First-principles data

| crystal | space group | system | functional | remark | result | measured |
|---|---|---|---|---|---|---|
| CsNiIrCl$_{6}$ | P312 | - | PBEsol | - | crystallographic density D$_{x}$ 3.932 g cm⁻³; mean nearest-neighbor separation 2.457 Å; cell length a 6.110 Å; c-axis lattice parameter 7.793 Å; average Ni-site bond length (6 nearest neighbors) 2.369 Å | - |
| KAg2AsO4 | I222 | - | MACE-MPA-0 (machine-learned potential) | without LO-TO splitting | highest-frequency Γ mode without LO–TO splitting 714 cm-1 | - |
| delafossite LaCuO$_{2}$ | - | -0.8% biaxial strain in the (10-10) plane | HSE06 | doubtful | directional harmonic mean hole mass ⟨1/m$_{h}$*⟩⁻¹ 2.895 m0 | - |
| Y$_{3}$Pt$_{4}$As$_{4}$ | Immm | on the lattice of Y3Ni4As4 | HSE06 | - | density of states N(E) averaged over approximately E$_{F}$ ± 0.4 eV 0.281 states/eV per atom | - |
| MnFe$_{14}$Co | Cmmm | - | PET-OMat-S (machine-learned potential) | without LO-TO splitting | highest-frequency Γ mode without LO–TO splitting 312 cm-1 | - |
| MnSi$_{2}$ | P4/mmm | - | PBEsol | - | ΔE$_{f}$ -0.21 eV/atom | - |
| Si$_{5}$Te$_{6}$ | C2/m | on the lattice of Si5Se6 | r2SCAN-L | - | calculated VBM–CBM gap 0.00 eV | - |
| LiAs$_{3}$O$_{8}$ | C2/m | - | PBEsol | - | m$_{e}$* 0.52 m0 | - |
| Cd$_{6}$TeS$_{5}$ | P31m | - | PBEsol | - | elastic stiffness constant C$_{13}$ 42.02 GPa; elastic stiffness constant C$_{33}$ 90.70 GPa; elastic stiffness constant C$_{44}$ 14.30 GPa; Hill-averaged Poisson ratio 0.369; v$_{L}$ (polycrystal) 3.946 km/s; aggregate shear-wave velocity V$_{S}$ 1.798 km/s | - |
| TiZrN$_{2}$ | C2/m | - | LDA | - | calculated VBM–CBM gap 0.00 eV | - |
| MnFeCoNi | R3m | +3% biaxial strain in the (0001) plane | optPBE-vdW | - | net spin moment 0.91 μ_B/atom | unstrained MnFeCoNi (fcc, Fm-3m): saturation moment per atom 0.19 μB (as-cast, not at 0 K) |
| UMn$_{2}$Ge$_{2}$ | I4/mmm | +3.6% biaxial strain in the (001) plane | HISS | doubtful | V/N 20.8 A^3/atom | unstrained UMn2Ge2 (I4/mmm): volume 17.12 Å³/atom (diffraction) |